Computed values

## WSSe, two-dimensional (2D) nanosheet, both in-plane lattice constants changed by +0.8%
Stillinger-Weber (force field) results
remark: without LO-TO splitting
highest Γ-point phonon frequency: 483 1/cm

## ordered In<sub>0.5</sub>Ga<sub>0.5</sub>S, two-dimensional (2D) nanosheet
MACE-MPA-0 (machine-learned potential) results
remark: without LO-TO splitting
highest Γ-point phonon frequency: 300 1/cm

## monoclinic Co<sub>3</sub>Ni<sub>3</sub>Sn<sub>4</sub>S<sub>4</sub> (Cm)
PET-OMat-S (machine-learned potential) results
remark: without LO-TO splitting
highest Γ-point phonon frequency: 404 1/cm

## monoclinic VCuCl<sub>2</sub>F (P2/m)
PET-OMat-S (machine-learned potential) results
remark: not the ground state; without LO-TO splitting
highest Γ-point phonon frequency: 512 1/cm

## MoW2S9 (Cmmm)
PET-OMAD-S (machine-learned potential) results
remark: without LO-TO splitting
highest Γ-point phonon frequency: 455 1/cm

## hexagonal ordered Hf<sub>0.5</sub>Zr<sub>0.5</sub>N (P-6m2)
PET-OMat-S (machine-learned potential) results
remark: without LO-TO splitting
highest Γ-point phonon frequency: 626 1/cm

## tetragonal Na<sub>2</sub>Hg (I4/mcm)
DFT (PBE) results
remark: without LO-TO splitting
highest Γ-point phonon frequency: 142 1/cm

## tetragonal NiCu<sub>2</sub>Hg (P4/mmm)
PET-OMat-S (machine-learned potential) results
remark: without LO-TO splitting
highest Γ-point phonon frequency: 211 1/cm

## rhombohedral B<sub>2</sub>NP (R3m), biaxial ε<sub>∥</sub> = +1%, (0001) plane
DFT-LDA results
remark: without LO-TO splitting
highest Γ-point phonon frequency: 1028 1/cm

## Cu3NiAl4 (R3)
PET-OMat-S (machine-learned potential) results
remark: without LO-TO splitting
highest Γ-point phonon frequency: 355 1/cm

## WHfCAl (R3m)
MACE-MPA-0 (machine-learned potential) results
remark: without LO-TO splitting
highest Γ-point phonon frequency: 499 1/cm

## 4H-Si (P6<sub>3</sub>/mmc)
DFT (PBE) results
remark: without LO-TO splitting
highest Γ-point phonon frequency: 500 1/cm
experiment: Si (diamond cubic, Fd-3m): highest zone-centre phonon = 520 cm⁻¹ (single crystal, micro-Raman)